Calculated properties

Q: What does DFT-PBE give for tetragonal Pt8 Ti1 in I4/mmm, #139?
A: The V/N is 15 A^3/atom.
Experimentally, it has a volume of 14.96 Å³/atom (diffraction).

Q: What does DFT-PBE give for tetragonal B1 Ir5 Os1 Ti2 in P4/nmm, #129?
A: The V/N is 14 A^3/atom.

Q: What does DFT-HSE06 give for orthorhombic K1 Na1 O1 in Fddd, #70?
A: The V/N is 18 A^3/atom.

Q: What does DFT-HSE06 give for tetragonal Be5 Cl4 O12 S3 in P-4, #81?
A: The V/N is 14 A^3/atom.

Q: What does DFT-r2SCAN give for hexagonal dysprosium hydroxide?
A: The V/N is 9 A^3/atom.
Measurements on it find a volume of 8.74 Å³/atom (diffraction).

Q: What does r²SCAN+D4 give for Zn2VN3 in Cmc21?
A: The V/N is 11 A^3/atom.

Q: What does DFT-HSE06 give for Nd2Ta2O7Cl2 in C2/m?
A: The V/N is 15 A^3/atom.

Q: What does DFT-r2SCAN give for hexagonal B3 Be1 Hf2 in P6_3/mmc, #194?
A: The V/N is 10 A^3/atom.

Task: estimate the r²SCAN+U result for tetragonal Ba4 Fe4 O11 Zn1 in I-4, #82.
Answer: V/N 16 A^3/atom

Q: What does DFT-r2SCAN give for tetragonal europium orthoniobate in I4_1/amd, #141?
A: The V/N is 15 A^3/atom.

Q: What does r²SCAN+U give for tetragonal Mg1 O4 V2 in I4_1/a, #88?
A: The V/N is 11 A^3/atom.
As measured, Mg1 O4 V2 (Fd-3m) has a volume of 10.66 Å³/atom (diffraction).

Task: estimate the DFT-r2SCAN result for monoclinic Ag2 O11 Ta4 in C2, #5.
Answer: V/N 12 A^3/atom

Task: estimate the DFT-r2SCAN result for tetragonal Au1 P1 in I4_1/acd, #142.
Answer: V/N 25 A^3/atom

Q: What does r²SCAN+rVV10 give for NbTc2Sb in Fm-3m?
A: The V/N is 16 A^3/atom.

Q: What does DFT-PBE give for trigonal F9 Rb1 Zr2 in P-3m1, #164?
A: The V/N is 23 A^3/atom.

Task: estimate the r²SCAN+U+rVV10 result for monoclinic Cl2 I2 Mn1 Ti1 in P2/m, #10.
Answer: V/N 29 A^3/atom

Task: estimate the DFT-r2SCAN result for cubic Ca1 In1 in Pm-3m, #221.
Answer: V/N 28 A^3/atom

Q: What does r²SCAN+rVV10 give for trigonal Ag2 Cl6 Tc1 in P-31m, #162?
A: The V/N is 22 A^3/atom.

Task: estimate the DFT-r2SCAN result for trigonal Bi2 K1 Li2 Y1 in P-3m1, #164.
Answer: V/N 29 A^3/atom

Q: What does DFT-r2SCAN give for Sc3Fe4AlGe in I212121?
A: The V/N is 15 A^3/atom.

Task: estimate the r²SCAN+rVV10 result for trigonal As5 Mg6 Se5 Zr4 in P-3m1, #164.
Answer: V/N 20 A^3/atom

Q: What does DFT-HSE06 give for K2HgSnSe4 in I-42m?
A: The V/N is 30 A^3/atom.
Experiment gives it a volume of 28.27 Å³/atom (diffraction).

Q: What does r²SCAN+rVV10 give for monoclinic Al1 Be2 Na1 Te4 in Pc, #7?
A: The V/N is 28 A^3/atom.

Q: What does DFT-HSE06 give for trigonal cesium tellurite in P321, #150?
A: The V/N is 27 A^3/atom.

Q: What does r²SCAN+rVV10 give for tetragonal Cu1 Mn1 Te2 Tl1 in I-4m2, #119?
A: The V/N is 26 A^3/atom.

Q: What does DFT-r2SCAN give for orthorhombic SRO in Imma, #74?
A: The V/N is 12 A^3/atom.
Experiment gives SrRuO3 (Pnma) a volume of 12.08 Å³/atom (diffraction).

Task: estimate the DFT-r2SCAN result for trigonal Ba3 Mg1 O9 Pa2 in P-3m1, #164.
Answer: V/N 16 A^3/atom

Task: estimate the r²SCAN+rVV10 result for trigonal Cd1 Pd2 Te3 in P-3m1, #164.
Answer: V/N 24 A^3/atom

Q: What does r²SCAN+rVV10 give for Li5Nd3C2 in P4/mmm?
A: The V/N is 23 A^3/atom.

Task: estimate the DFT-r2SCAN result for GdIrAgH6 in F-43m.
Answer: V/N 10 A^3/atom

Q: What does DFT-PBE give for cubic gadolinium monosulfide in Fm-3m, #225?
A: The V/N is 22 A^3/atom.

Task: estimate the DFT-r2SCAN result for monoclinic vanadyl hydroxide in C2/c, #15.
Answer: V/N 8 A^3/atom